When hexagonal tungsten(IV) sulfide (WS2) in No. 194 (-0.75% uniaxial strain along [1-100]) is calculated with PBE+D3(BJ) (remark: without LO-TO splitting), the highest zone-center phonon frequency is 440 cm⁻¹. Experimentally, WS2 (P63/mmc) has a highest zone-centre phonon of 438 cm⁻¹ (at 300 K, by infrared reflectance, on a pressed pellet).
We ran PBEsol on hexagonal Ni2SSe in No. 187 (at 4.5 GPa) and found that its lowest optical phonon at the zone centre (negative if imaginary) is 106.5 cm⁻¹.